Simulation summary

intermetallic Mg2AgAl (P63/mmc) by LDA → density of states within about 0.2 eV of the Fermi level 0.287 states/eV per atom
intermetallic TaVPt8 (Cmmm), on the lattice of ZrTaPt8 by optB88-vdW (remark: doubtful: the average over energy may be far from the value at the Fermi level itself, and can even change the other way) → density of states within about 0.2 eV of the Fermi level 1.268 states/eV per atom
B4P3As (P3m1), +1.2% shear strain between [11-20] and [1-100] by HSE → calculated band gap 1.60 eV
SrTaNO2 (Ima2), -4.5% biaxial strain in the (001) plane, other dimensions held by LDA → calculated band gap 0.95 eV; vs lab value: unstrained SrTaNO2 (tetragonal perovskite, I4/mcm): band gap = 2.1 eV (powder, diffuse reflectance)
ZnAl4As4Se (R3m) by SG4 → hole mass (harmonic mean over directions) 0.282 m_e
Te2Se (R3m), +2.4% biaxial strain in the (0001) plane, other dimensions held by r2SCAN+D3(BJ) → calculated band gap 0.40 eV
intermetallic ScPt2Zn (P4/mmm) by MACE-MPA-0 (machine-learned potential) → volume 16.1 Å³ per atom
intermetallic Mg2RuCu (P4/mmm), +1% biaxial strain in the (110) plane by PET-OMat-S (machine-learned potential) → volume 15.3 Å³ per atom
intermetallic W5RuNi2 (P-4m2) by HSEsol → volume 13.9 Å³ per atom
intermetallic Hf2VIn (P4/mmm) by GGA-PBEsol → density of states within about 0.2 eV of the Fermi level 1.064 states/eV per atom, mean Fermi velocity 2.812 10⁵ m/s
Ta3TiC2Ge2 (P3m1) by rMS-RPBEl → volume 13.9 Å³ per atom
intermetallic Cr3Co (Pm-3n), +1.6% uniaxial strain along [001] by GGA-PBEsol → density 8.127 g/cm³, mean distance to the nearest neighbour 2.280 Å, shortest distance from Co to its first shell of neighbours 2.471 Å, longest distance from Co to its first shell of neighbours 2.506 Å, mean transverse strain -0.369 %